DFT results

With DFT-PBE, we obtain for CdNi<sub>2</sub>O<sub>4</sub> (Fd-3m, #227) (remark: doubtful: it includes the strain energy of another functional's geometry) a ΔH<sub>f</sub> of -0.83 eV atom⁻¹.
Calculations on the (100) surface of ordered Cd<sub>0.2</sub>Hg<sub>0.8</sub>Te (I-4m2, #119) (slab thickness = 9.4 Å) with DFT-PBE yield an avg. NN distance r<sub>NN</sub> of 2.814 Å, a film thickness measured between the outermost atomic centers of 7.592 Å and a closest atom–atom distance of 2.802 Å.
With PBE+D3, we obtain for a two-dimensional crystal of PbF<sub>4</sub> (I4/mmm, #139) (3 monolayers) a VBM depth below vacuum of 10.62 eV.
With DFT (LDA), we obtain for FeB-type TiSi (Pnma, #62) a density of states within about 0.2 eV of the Fermi energy of 0.303 states/eV per atom.
With DFT-PBE, we obtain for γ-Ge3N4 (Fd-3m) a lattice parameter a of 8.314 Å. Experiment gives it a = 8.213 Å (γ, spinel).
Calculations on ordered VTa<sub>0.5</sub>Nb<sub>0.5</sub>O<sub>4</sub> (C222, #21) with vdW-DF-cx (remark: doubtful: it includes the strain energy of another functional's geometry) yield an E<sub>mix</sub> (ref. VNbO<sub>4</sub> and VTaO<sub>4</sub>, both I-4m2) of 1.383 meV atom⁻¹.
With WC, we obtain for the (11-20) surface of B<sub>3</sub>PAsSb (P3m1, #156) (slab thickness = 5.1 Å) a work function Φ of 5.33 eV.
With DFT-PBE, we obtain for Ni<sub>3</sub>PtO<sub>8</sub> (P-3m1, #164) a m<sub>h</sub>* (harmonic average over directions) of 2.893 m_0.
Calculations on a (11-20)-cut slab of ordered Hg<sub>0.5</sub>Cd<sub>0.5</sub>Se (~9 Å thick, outermost Se replaced by S) with DFT-PBE yield a calculated band gap of 1.16 eV.
Calculations on the (10-11) surface of GeSb<sub>2</sub>Se<sub>4</sub> (R-3m, #166) (slab thickness = 10.6 Å) with DFT (LDA) (remark: doubtful: it includes the strain energy of another functional's geometry) yield a surface energy of 0.36 J/m².
With PBE+D3(BJ), we obtain for a two-dimensional crystal of ordered In<sub>0.5</sub>Ga<sub>0.5</sub>O (P3m1, #156) (thickness 1 layer) a density of states within about 0.2 eV of the Fermi energy of 0.126 states/eV per atom.
With DFT (r2SCAN), we obtain for ordered Ga<sub>0.75</sub>Al<sub>0.25</sub>P<sub>0.25</sub>As<sub>0.75</sub> (Cm, #8) a calculated band gap of 1.41 eV.
With SevenNet-0 (machine-learned potential), we obtain for Mn<sub>3</sub>CoB<sub>4</sub> (Pm, #6) an arithmetic mean of the Voigt and Reuss shear moduli of 74.34 GPa, a Hill-averaged Young's modulus of 199.3 GPa, a maximum phonon frequency at Γ (simulation cell) of 778.4 1/cm, an E<sub>mix</sub> (ref. CoB and MnB, both Pnma) of 21.56 meV atom⁻¹, a Poisson's ratio (Voigt–Reuss–Hill average) of 0.341 and a v<sub>L</sub> (polycrystal) of 6.714 km/s.
With WC, we obtain for FeCoPtNi (Pm, #6) a magnetic moment of 1.30 μ_B/atom. As measured, Fe0.25Co0.25Ni0.25Pt0.25 (alloy, Fm-3m) has a saturation moment per atom of 1.456 μB (50 K, isothermal magnetization curve).
Calculations on a neutral Nb vacancy (site 1 of 4) in Nb6AsP5 (C2) (36-atom cell) with DFT-PBE yield a mean outward displacement of first-shell atoms from the defect site of -0.013 Å and a largest host-atom relaxation distance of 0.059 Å.
Calculations on Bi incorporated on the Ti sublattice in a sheet of Ti<sub>3</sub>SnS<sub>8</sub> (site fraction 1/9) with DFT-PBE yield a substitutional energy of 3.86 eV.
With RPBE, we obtain for Sn incorporated on the Si sublattice in MnP-type NiSi (site fraction 1/16) (remark: doubtful: it includes the strain energy of another functional's geometry) a substitutional energy of 1.47 eV.
Calculations on the (101) surface of SrNi<sub>2</sub>As<sub>2</sub> (I4/mmm, #139) (slab thickness = 3.8 Å) with DFT-PBEsol yield a CBM depth below vacuum of 4.64 eV.
Calculations on a sheet of α-As2Te3 (C2/m) (1 layer) with r²SCAN+D3(BJ) yield an avg. NN distance r<sub>NN</sub> of 2.698 Å, a thickness between the outermost atoms of 6.138 Å, a lattice parameter a of 4.002 Å and a b of 10.12 Å.
With DFT-PBE, we obtain for a neutral missing O atom (4-fold site) in Na<sub>2</sub>FeO<sub>4</sub> (Cmcm, #63) (supercell size: 28 atoms, reference: pure elements) a defect formation energy of 1.53 eV.
With PET-OMAD-S (machine-learned potential), we obtain for the (010) surface of GaAl<sub>2</sub>PAs<sub>2</sub> (Imm2, #44) (slab thickness = 12.0 Å) a surface energy of 0.80 J/m².
With DFT (r2SCAN), we obtain for Ge incorporated on the Si sublattice in YRu<sub>2</sub>Si<sub>2</sub> (I4/mmm, #139) (site fraction 1/10) a density of states within about 0.4 eV of the Fermi energy of 0.463 states/eV per atom.
Calculations on the (110) surface of CoNiSi<sub>2</sub> (P4/mmm, #123) (slab thickness = 5.9 Å) with DFT-PBE (remark: doubtful: it includes the strain energy of another functional's geometry) yield a surface energy of 0.69 J/m².
Calculations on the (101) surface of Zr<sub>2</sub>Ir (I4/mcm, #140) (slab thickness = 6.4 Å) with DFT (LDA) yield a work function Φ of 4.06 eV.